TaCuAl10 in R-3 (+1% uniaxial strain along [0001]) was studied in DFT-PBEsol, where its unit cell dimension a equals 4.962 Å, its cell length c equals 26.60 Å, its theoretical density equals 4.516 g/cm³, its nearest-neighbor distance averaged over all atoms equals 2.734 Å, its minimum distance from Ta to its nearest neighbors equals 2.780 Å and its longest Ta–X distance (X = first-shell neighbor) equals 2.865 Å.
NiPtGd₂P₂ in Pmc2₁ was studied in PBE+U, where its unit cell dimension a equals 3.964 Å, its unit-cell parameter b equals 8.084 Å and its cell length c equals 6.975 Å.
Within DFT-PBEsol, hafnium(IV) oxide (HfO₂) in P4₂/nmc (-1.2% uniaxial strain along [001]) is found to have a unit cell dimension a of 3.570 Å, a cell length c of 5.083 Å, a theoretical density of 10.79 g/cm³, a nearest-neighbor distance averaged over all atoms of 2.072 Å, a minimum distance from Hf to its nearest neighbors of 2.072 Å and a longest Hf–X distance (X = first-shell neighbor) of 2.072 Å. In the lab, unstrained HfO2 (phase not stated) shows a density of 10.01 g/cm³.
GeSi₃ in P-4m2 was studied in DFT-PBE, where its unit cell dimension a equals 3.913 Å, its cell length c equals 5.532 Å, its theoretical density equals 3.076 g/cm³ and its nearest-neighbor distance averaged over all atoms equals 2.386 Å.
Within DFT-r2SCAN, Cu₇InO₄ in C2/m (-3% biaxial strain in the (001) plane) is found to have a unit cell dimension a of 6.164 Å, a unit-cell parameter b of 5.790 Å, a cell length c of 9.554 Å, a theoretical density of 6.174 g/cm³, a nearest-neighbor distance averaged over all atoms of 1.884 Å and a minimum distance from Cu to its nearest neighbors of 1.818 Å.
CrTiSiN in R3m (-1% biaxial strain in the (0001) plane) was studied in DFT-PBEsol, where its unit cell dimension a equals 2.872 Å, its cell length c equals 18.86 Å, its theoretical density equals 5.250 g/cm³, its nearest-neighbor distance averaged over all atoms equals 2.120 Å, its minimum distance from Cr to its nearest neighbors equals 1.925 Å and its longest Cr–X distance (X = first-shell neighbor) equals 1.925 Å.
Hf2ZrNbO8 in Pmm2 (-0.75% biaxial strain in the (001) plane) was studied in DFT-PBE, where its unit cell dimension a equals 3.565 Å, its unit-cell parameter b equals 3.565 Å, its cell length c equals 10.44 Å, its theoretical density equals 8.375 g/cm³, its nearest-neighbor distance averaged over all atoms equals 2.053 Å and its minimum distance from Nb to its nearest neighbors equals 2.035 Å.
Within DFT-r2SCAN, MgSnZn2O4 in C2/m (at 12 GPa) is found to have a unit cell dimension a of 9.924 Å, a unit-cell parameter b of 2.984 Å, a cell length c of 5.865 Å, a theoretical density of 6.560 g/cm³, a nearest-neighbor distance averaged over all atoms of 2.075 Å and a minimum distance from Mg to its nearest neighbors of 2.093 Å.
Within rVV10, PtSnSe₄ in P-3m1 is found to have a unit cell dimension a of 3.883 Å, a cell length c of 11.14 Å, a theoretical density of 7.187 g/cm³, a nearest-neighbor distance averaged over all atoms of 2.679 Å, a minimum distance from Sn to its nearest neighbors of 2.774 Å and a longest Sn–X distance (X = first-shell neighbor) of 2.774 Å.
Within DFT-PBEsol, NbTaN₂ in P-3m1 is found to have a unit cell dimension a of 2.949 Å, a cell length c of 11.07 Å, a theoretical density of 12.02 g/cm³, a nearest-neighbor distance averaged over all atoms of 2.190 Å, a minimum distance from Ta to its nearest neighbors of 2.187 Å and a longest Ta–X distance (X = first-shell neighbor) of 2.199 Å.
Within DFT-PBE, NiMnPtPdCo₂Fe₂ in R3m (at 6 GPa) is found to have a unit cell dimension a of 2.667 Å, a cell length c of 49.00 Å, a theoretical density of 10.64 g/cm³, a nearest-neighbor distance averaged over all atoms of 2.502 Å, a minimum distance from Pd to its nearest neighbors of 2.645 Å and a longest Pd–X distance (X = first-shell neighbor) of 2.684 Å.
Within DFT-PBE, silicon(IV) oxide (SiO₂) in Pna2₁ (-3% uniaxial strain along [001]) is found to have a unit cell dimension a of 5.161 Å, a unit-cell parameter b of 7.120 Å, a cell length c of 4.944 Å, a theoretical density of 2.197 g/cm³, a nearest-neighbor distance averaged over all atoms of 1.625 Å and a minimum distance from O to its nearest neighbors of 1.625 Å. In the lab, unstrained SiO2 (phase not stated) shows a density of 2.65 g/cm³ (crystalline).
Ti₂BiLiO₆ in R3 was studied in DFT-PBEsol, where its unit cell dimension a equals 5.364 Å, its cell length c equals 13.60 Å, its theoretical density equals 5.993 g/cm³, its nearest-neighbor distance averaged over all atoms equals 1.940 Å, its minimum distance from O to its nearest neighbors equals 1.857 Å and its longest O–X distance (X = first-shell neighbor) equals 2.380 Å.
Within DFT-PBE, In₈SeSTe₆ in Cmm2 is found to have a unit cell dimension a of 7.133 Å, a unit-cell parameter b of 12.08 Å, a cell length c of 12.10 Å, a theoretical density of 5.717 g/cm³, a nearest-neighbor distance averaged over all atoms of 2.931 Å and a minimum distance from Te to its nearest neighbors of 2.853 Å.
nickel monosilicide (NiSi) in Pmmn was studied in DFT-PBEsol, where its unit cell dimension a equals 2.963 Å, its unit-cell parameter b equals 3.264 Å, its cell length c equals 4.677 Å, its theoretical density equals 6.372 g/cm³ and its nearest-neighbor distance averaged over all atoms equals 2.334 Å. Experimentally, it has a = 3.027 Å (powder XRD, on the paper's own axes). Experimentally, NiSi (B31 (MnP type), Pnma) has a density of 5.86 g/cm³.
WMoO4 in P-6m2 was studied in PBE+D3(BJ), where its unit cell dimension a equals 2.818 Å, its cell length c equals 10.02 Å, its theoretical density equals 8.283 g/cm³ and its nearest-neighbor distance averaged over all atoms equals 2.039 Å.
A two-dimensional structure of hafnium(IV) sulfide (HfS₂) was studied in DFT-PBE, where its unit cell dimension a equals 3.643 Å, its nearest-neighbor distance averaged over all atoms equals 2.552 Å and its z_max − z_min of the atomic positions equals 2.890 Å.
MnTe in Fm-3m (+1.5% biaxial strain in the (111) plane) was studied in DFT-PBEsol (remark: not the ground state), where its unit cell dimension a equals 5.621 Å, its theoretical density equals 6.832 g/cm³, its nearest-neighbor distance averaged over all atoms equals 2.810 Å, its minimum distance from Te to its nearest neighbors equals 2.810 Å, its longest Te–X distance (X = first-shell neighbor) equals 2.810 Å and its relative change in the (111) interplanar spacing equals -1.389 %. When unstrained MnTe (hexagonal, P63/mmc) is measured, the density is 6 g/cm³ (298 K).
Within DFT-PBE, V₄PrP₁₂ in Immm is found to have a unit cell dimension a of 8.203 Å, a unit-cell parameter b of 8.304 Å and a cell length c of 8.345 Å.
Ga₉Ni₂GdHo₂ in Immm was studied in PBE+U, where its unit cell dimension a equals 4.167 Å, its unit-cell parameter b equals 9.844 Å and its cell length c equals 12.14 Å.
In2Ga2N3As in Pm (+0.75% uniaxial strain along [100]) was studied in DFT-PBE, where its unit cell dimension a equals 5.908 Å, its unit-cell parameter b equals 3.572 Å, its cell length c equals 6.283 Å, its theoretical density equals 6.088 g/cm³, its nearest-neighbor distance averaged over all atoms equals 2.083 Å and its minimum distance from N to its nearest neighbors equals 1.959 Å.
IrNi2Au in Pmmm (at 4.5 GPa) was studied in DFT-PBE, where its unit cell dimension a equals 2.722 Å, its unit-cell parameter b equals 3.535 Å, its cell length c equals 5.538 Å, its theoretical density equals 15.79 g/cm³, its nearest-neighbor distance averaged over all atoms equals 2.567 Å and its minimum distance from Ir to its nearest neighbors equals 2.559 Å.
As2Sb2SeTe5 in Pm (+0.5% biaxial strain in the (001) plane) was studied in PBE+D3(BJ), where its unit cell dimension a equals 7.158 Å, its unit-cell parameter b equals 4.139 Å, its cell length c equals 9.912 Å, its theoretical density equals 6.459 g/cm³, its nearest-neighbor distance averaged over all atoms equals 2.851 Å and its minimum distance from As to its nearest neighbors equals 2.579 Å.
Within DFT-PBE, GaSc2N3 in P3m1 is found to have a unit cell dimension a of 3.456 Å, a cell length c of 15.73 Å, a theoretical density of 4.117 g/cm³ and a nearest-neighbor distance averaged over all atoms of 2.036 Å.
Within DFT-PBEsol, zincblende zinc monosulfide in F-43m (+0.75% uniaxial strain along [111]) is found to have a unit cell dimension a of 5.366 Å, a theoretical density of 4.190 g/cm³, a nearest-neighbor distance averaged over all atoms of 2.322 Å, a minimum distance from Zn to its nearest neighbors of 2.322 Å, a longest Zn–X distance (X = first-shell neighbor) of 2.327 Å and a mean transverse strain ε_trans of -0.183 %. Experiment gives unstrained ZnS (α, cubic, F-43m) a density of 4.09 g/cm³ (293 K). Experiment gives unstrained ZnS (β, F-43m) a = 5.409 Å (300 K).
CuTa in R-3m was studied in DFT-r2SCAN, where its unit cell dimension a equals 2.781 Å, its cell length c equals 13.77 Å, its theoretical density equals 13.21 g/cm³, its nearest-neighbor distance averaged over all atoms equals 2.781 Å and its shortest Cu nearest-neighbor distance equals 2.781 Å.
Rb2V2Al2O7 in P1 was studied in PBE+U, where its unit cell dimension a equals 5.797 Å, its unit-cell parameter b equals 5.800 Å and its cell length c equals 9.146 Å.
Sr₂BaP₂O₈ in R-3m was studied in DFT-PBE, where its unit cell dimension a equals 5.520 Å, its cell length c equals 20.50 Å, its theoretical density equals 4.628 g/cm³, its nearest-neighbor distance averaged over all atoms equals 1.804 Å, its minimum distance from P to its nearest neighbors equals 1.554 Å and its longest P–X distance (X = first-shell neighbor) equals 1.563 Å.
Within DFT-PBEsol, Ni₄ZrCaGe₄ in C2/m (+1% biaxial strain in the (100) plane) is found to have a unit cell dimension a of 10.49 Å, a unit-cell parameter b of 3.968 Å, a cell length c of 7.946 Å, a theoretical density of 7.113 g/cm³, a nearest-neighbor distance averaged over all atoms of 2.447 Å and a minimum distance from Ge to its nearest neighbors of 2.283 Å.
LaYAl2O6 in R32 (+2.4% uniaxial strain along [11-20]) was studied in DFT-r2SCAN, where its unit cell dimension a equals 5.323 Å, its cell length c equals 12.88 Å, its theoretical density equals 5.864 g/cm³, its nearest-neighbor distance averaged over all atoms equals 1.989 Å and its mean transverse strain ε_trans equals -0.471 %.
Within DFT-PBE, Pd3V2Sb4 in P63/mmc is found to have a unit cell dimension a of 8.635 Å and a cell length c of 5.479 Å.
CrPtCa₃O₆ in C2/c was studied in PBE+U, where its unit cell dimension a equals 9.237 Å, its unit-cell parameter b equals 9.335 Å, its cell length c equals 6.558 Å and its β (conventional cell) equals 90.80 degrees.